First-principles data

With DFT-PBEsol, we obtain for Zr3C2Si in P63/mmc a lowest ω_opt(Γ) (< 0 if imaginary) of 66.82 1/cm, a phonon-induced electrical resistivity parallel to the basal plane at 300 K of 20.80 μΩ-cm, a ρ_ph(300 K) along c of 24.78 μΩ-cm, a λ of 0.397 and an electron MFP at 300 K of 8.290 nm.
Calculations on monoclinic Al5Sb3As2 in No. 8 (+2.25% isotropic strain within the (001) plane) with DFT-r2SCAN (remark: without LO-TO splitting) yield a highest phonon wavenumber at q = 0 (without LO–TO splitting) of 337 1/cm.
With DFT-r2SCAN, we obtain for rhombohedral ZnMg3S3Se in No. 160 (+1.5% isotropic strain within the (11-20) plane) an E(ε) − E(0) of 3.386 meV atom⁻¹ and a mean biaxial stress (tension positive) of 1.588 GPa.
With DD-RSH-CAM, we obtain for Rb4ClBr3 in Pm-3m (+1.2% uniaxial strain along [110]) a calculated E_g of 7.9 eV.
With DFT-r2SCAN, we obtain for tetragonal BaFe2PAs in No. 107 a length of lattice vector a of 3.845 Å, a lattice parameter c of 12.57 Å, a theoretical density of 6.341 g/cm^3, an average nearest-neighbor distance of 2.441 Å, a minimum first-shell distance around As of 2.301 Å and a longest As bond length in the first coordination shell of 2.301 Å.
With DFT-HSE06, we obtain for tetragonal TaIr2Cu in No. 139 (-1.6% isotropic strain within the (001) plane) a calculated E_g of 0.0 eV.
Calculations on monoclinic Sn3Se4 in No. 12 with AM05 (remark: doubtful: it includes the strain energy of another functional's geometry) yield a formation energy per atom of -0.4 eV/atom.
Calculations on orthorhombic HfS2 in No. 29 with DFT-PBEsol yield a formation energy per atom of -1.5 eV/atom.
Calculations on orthorhombic MnPt2 in No. 71 with DFT-PBEsol (remark: not the ground state) yield a formation energy per atom of -0.2 eV/atom.
Calculations on BaAgGe in P-6m2 with DFT-r2SCAN yield an ab-plane ρ × λ of 12.98 10⁻¹⁶ Ω m² and a ρλ product along [001] of 51.90 10⁻¹⁶ Ω m².
With r2SCAN+SOC, we obtain for Ag3Tl3Te4Se2 in C2/m (remark: doubtful: it includes the strain energy of another functional's geometry) a formation energy per atom of -0.1 eV/atom.
With DFT-r2SCAN, we obtain for Na3H2F in Immm a CBM effective mass of 0.53 m_e.
With PET-MAD-S 1.6 (machine-learned potential), we obtain for monoclinic HgBi2F8 in No. 12 an atomic volume of 15 Å³ per atom.
Calculations on monoclinic MgCrO4 in No. 14 with DFT-r2SCAN (remark: doubtful) yield a directionally averaged hole effective mass (harmonic mean) of 3.056 m_e.
With HSE06+D3, we obtain for 4H-SnS2 in No. 186 (+0.75% shear deformation between [1-100] and [11-20]) a lowest ω_opt(Γ) (< 0 if imaginary) of 19.87 1/cm.
Calculations on rhombohedral KLaAg2I6 in No. 146 with DFT-PBEsol yield an elastic stiffness constant C33 of 28.99 GPa, an elastic stiffness constant C44 of 5.28 GPa, a ν_VRH of 0.405, a v_L (polycrystal) of 2.395 km/s, an aggregate shear-wave velocity V_S of 0.958 km/s and a Debye temperature (elastic) of 96.65 K.
With DFT-r2SCAN, we obtain for zincblende MgTe (+2% [001] uniaxial strain) (remark: without LO-TO splitting) a highest phonon wavenumber at q = 0 (without LO–TO splitting) of 239 1/cm. In the lab, unstrained MgTe (phase not stated) shows a zone-centre TO phonon of 235 cm⁻¹ (300 K, Raman spectroscopy).
Calculations on tetragonal BAl4N2As3 in No. 119 with DFT-HSE06 yield a lowest ω_opt(Γ) (< 0 if imaginary) of 87.82 1/cm.
With MACE-MPA-0 (machine-learned potential), we obtain for rhombohedral NaAlTe2 in No. 166 (remark: without LO-TO splitting) a highest phonon wavenumber at q = 0 (without LO–TO splitting) of 233 1/cm.
Calculations on InAl3Sb2P2 in P3m1 (+1.5% uniaxial strain along [1-100], other dimensions held) with PET-MAD-S 1.6 (machine-learned potential) yield a lowest ω_opt(Γ) (< 0 if imaginary) of 42.90 1/cm.
With DFT-PBEsol, we obtain for tetragonal TaVSi2SbP in No. 99 an average DOS within approximately ±0.4 eV of the Fermi level of 0.304 states/eV per atom, a highest Γ-point phonon frequency of the simulation cell of 500.6 1/cm and a ΔH_mix relative to TaVSi2Sb2 (P4mm) and TaVSi2P2 (P4mm) of 96.38 meV atom⁻¹.
Calculations on Si4GeC3 in P-43m with LAK yield an average DOS within approximately ±0.4 eV of the Fermi level of 0.131 states/eV per atom.
With DFT-r2SCAN, we obtain for orthorhombic Cr3VCN in No. 44 a lowest ω_opt(Γ) (< 0 if imaginary) of 101.2 1/cm.
Calculations on orthorhombic Hf3Ti2In in No. 65 (pressurized to 6 GPa) with r2SCAN+D3(BJ) yield an atomic volume of 19 Å³ per atom.
Calculations on trigonal CV2 in No. 164 (+3% [0001] uniaxial strain) with DFT (LDA) (remark: without LO-TO splitting) yield a highest phonon wavenumber at q = 0 (without LO–TO splitting) of 708 1/cm.
Calculations on tetragonal Ag2Al3 in No. 139 with r2SCAN+SOC yield an atomic volume of 17 Å³ per atom.
With DFT-r2SCAN, we obtain for monoclinic Sc2Te3 in No. 11 a length of lattice vector a of 7.264 Å, a unit-cell edge length b of 4.142 Å, a lattice parameter c of 10.46 Å, a theoretical density of 5.119 g/cm^3, an average nearest-neighbor distance of 2.882 Å and a lattice parameter β (conventional cell) of 103.0 °. In the lab, Sc2Te3 (hexagonal) shows a density of 5.29 g/cm³ (298 K).
Calculations on Mg3Ag2In in P4/mmm with DFT-r2SCAN yield an average DOS within approximately ±0.2 eV of the Fermi level of 0.256 states/eV per atom.
With BLYP, we obtain for rhombohedral Ru2CoAl4 in No. 166 (+1% [11-20] uniaxial strain) an average DOS within approximately ±0.2 eV of the Fermi level of 0.500 states/eV per atom.
Calculations on cubic LaGa2 in No. 227 with DFT-r2SCAN yield an atomic volume of 22 Å³ per atom. Experimentally, LaGa2 (P6/mmm) has a volume of 23.72 Å³/atom (293 K, diffraction).
With rVV10, we obtain for monoclinic Hg2Te2Se3S in No. 8 an atomic volume of 28 Å³ per atom.
Calculations on tetragonal MgInAlSe4 in No. 82 with DFT-r2SCAN yield a CBM effective mass of 0.23 m_e.